Calculated properties

Q: What does HSE03 give for a (1 1 1)-oriented Cs2I6Th surface (Fm-3m, cubic) (13.7 Å thick)?
A: The ionization potential is 6.46 eV.

Task: estimate the PET-OMat-S (machine-learned potential) result for MnSn4Te5 (I4) (remark: not the ground state).
Answer: volume per atom 31.5 Å3/atom

Task: estimate the TASK result for PS3Zn (R-3, rhombohedral).
Answer: calculated width of the largest electronic gap close to E_F 3.410 eV and calculated energy gap between occupied and unoccupied states 3.410 eV
Measurements on PS3Zn (C2/m) find a band gap of 3.5 eV.

Task: estimate the SCAN+rVV10 result for Cl replacing S (next to 1 Ag, 2 Y and 1 Zr) in AgS4YZr (Imma, orthorhombic) (1 of 16 replaced) (remark: doubtful: it includes the strain energy of another functional's geometry).
Answer: substitution energy -0.32 eV

Task: estimate the PBEsol result for Ca2Pd5PtAl4 (Cmmm).
Answer: Hill-averaged shear modulus G_H 62.53 GPa, Young's modulus (Voigt–Reuss–Hill average) 160.3 GPa, ω_max(Γ) of the simulation cell 399.1 cm-1, isotropic Poisson ratio (VRH) 0.282, polycrystalline longitudinal elastic wave velocity v_l 5.324 km s⁻¹ and speed of sound (shear waves, polycrystal) 2.933 km s⁻¹

Q: What does PBEsol give for a (1 0 0)-oriented Mg2Sr3Zn7 surface (C2/m, monoclinic) (14.0 Å thick)?
A: The density of states within about 0.2 eV of the Fermi energy is 0.595 states/eV per atom.

Task: estimate the PBEsol result for Pd6Au4MgAl (Amm2).
Answer: formation energy -0.41 eV atom⁻¹

Task: estimate the r2SCAN result for a (1 0 0)-oriented PtTi5Zn2 surface (I4/mmm, tetragonal) (3.8 Å thick).
Answer: E_vac − E_F 3.85 eV

Q: What does r2SCAN give for a neutral Al interstitial in Al7As3P2Sb2 (R3m, rhombohedral) (cell size N_atoms = 56) (remark: doubtful)?
A: The net spin magnetic moment per cell is 0.336 Bohr magnetons and the maximum atom-resolved spin moment is 0.071 Bohr magnetons.

Q: What does WC give for a (0001)-oriented Co2Fe2Ge surface (R-3m, rhombohedral) (8.2 Å thick)?
A: The density of states within about 0.2 eV of the Fermi energy is 0.506 states/eV per atom, the spin polarization P close to the Fermi level is -19.41 % and the maximum atom-resolved spin moment is 2.807 Bohr magnetons.

Q: What does r2SCAN give for a (1 1 0)-oriented HfMgPdPt surface (F-43m, cubic) (9.1 Å thick) (remark: doubtful)?
A: The density of states within about 0.2 eV of the Fermi energy is 0.601 states/eV per atom.

Task: estimate the HSE06 result for AuBa2 (I4/mcm, tetragonal).
Answer: density of states within about 0.2 eV of the Fermi energy 0.852 states/eV per atom

Q: What does PBEsol give for Mo replacing Ti (4-fold site) in C4NTi8 (R-3m, rhombohedral) (1 of 16 replaced)?
A: The unit cell dimension a is 6.045 Å, the c-axis length is 14.55 Å, the average distance from the dopant site to its 4 nearest neighbors is 2.114 Å and the relative variation of the volume per atom is -0.544 %.

Q: What does HSE06 give for a neutral Ni vacancy in Ta5Ni4P4 (P-1) (26-atom cell)?
A: The density of states within about 0.4 eV of the Fermi energy is 0.259 states/eV per atom.

Task: estimate the PBEsol result for Ca substituting for Sr in SrCuO2 (Cmcm) (1 in 8).
Answer: substitution energy -0.06 eV

Task: estimate the HSE06 result for a (0 1 0)-oriented ordered ZnS0.25Se0.75 surface (Cm, monoclinic) (7.9 Å thick).
Answer: average nearest-neighbor distance ⟨d_NN⟩ 2.358 Å, slab thickness d between the centres of the outermost atoms 6.418 Å and smallest interatomic separation 2.275 Å

Task: estimate the rev-vdW-DF2 result for the neutral I vacancy (site 1 of 3) in BrH2I3Y2 (P3m1, trigonal) (cell size N_atoms = 32).
Answer: net spin magnetic moment per cell 1 Bohr magnetons and maximum atom-resolved spin moment 0.146 Bohr magnetons

Task: estimate the PBEsol result for a (001) film of RuInO4 (about 8 Å thick (on the ordered crystal's own axes)) (remark: not the ground state).
Answer: unit cell dimension a 4.692 Å, unit-cell edge length b 5.715 Å, average nearest-neighbor distance ⟨d_NN⟩ 1.902 Å and thickness excluding van der Waals radii 6.918 Å

Q: What does PBE0 give for SnPbSi8Ge8C2 (P1)?
A: The volume per atom is 20.1 Å3/atom.

Task: estimate the HSE06+D3(BJ) result for a sheet of ZrNb2Te6 (C2/m) (1 layer).
Answer: calculated E_gap 0.00 eV

Q: What does BEEF-vdW give for CN3SiTi5 (Imm2, orthorhombic)?
A: The volume per atom is 11.1 Å3/atom.

Q: What does HISS give for a (11-20)-oriented In4NP3 surface (P3m1, trigonal) (8.0 Å thick)?
A: The calculated lowest direct bandgap is 1.904 eV.

Task: estimate the r2SCAN+SOC result for a neutral La vacancy (14-fold site) in La3GeN (C2/m) (30-atom cell).
Answer: density of states within about 0.4 eV of the Fermi energy 0.667 states/eV per atom

Q: What does rev-vdW-DF2+U+SOC give for a (1 0 1)-oriented B2Fe2Gd surface (I4/mmm, tetragonal) (13.4 Å thick)?
A: The total magnetic moment per atom is 1.82 Bohr magnetons per atom.

Task: estimate the HSE06+D3(BJ) result for a neutral S vacancy (site 1 of 5) in W3Mo2S5Se5 (Cm) (30-atom cell).
Answer: calculated width of the largest electronic gap close to E_F 1.113 eV and calculated energy gap between occupied and unoccupied states 1.113 eV

Task: estimate the PBEsol result for the neutral Mo vacancy (site 1 of 2) in BaMo6Te6 (P-6, hexagonal) (26-atom supercell, elemental reference states).
Answer: E_form 2.37 eV

Q: What does r2SCAN give for AsGe5Pt9 (Pm, monoclinic) (dopants on nearby sites)?
A: The density of states within about 0.4 eV of the Fermi energy is 0.370 states/eV per atom.

Q: What does PBEsol give for Ge2Ni3PdSi2Ti2 (C2, monoclinic)?
A: The volume per atom is 13.7 Å3/atom.

Q: What does PBEsol give for CuNi3O14V4 (P1, triclinic) (remark: doubtful: the gap is so narrow that the bands may be crossed or inverted)?
A: The calculated E_gap is 0.11 eV.

Q: What does HSE06 give for Cd replacing Hg in Cu2HgSSnTe3 (Cm, monoclinic) (1 of 4 replaced)?
A: The substitution energy is -0.70 eV.

Q: What does r2SCAN give for a (1 0 1)-oriented HgTi surface (P4/mmm, tetragonal) (14.4 Å thick) (remark: doubtful)?
A: The total magnetic moment per atom is 0.61 Bohr magnetons per atom.

Task: estimate the HSE06 result for a (1 0 0)-oriented As2Fe4Y surface (P42/mnm, tetragonal) (3.6 Å thick).
Answer: calculated E_gap 0.00 eV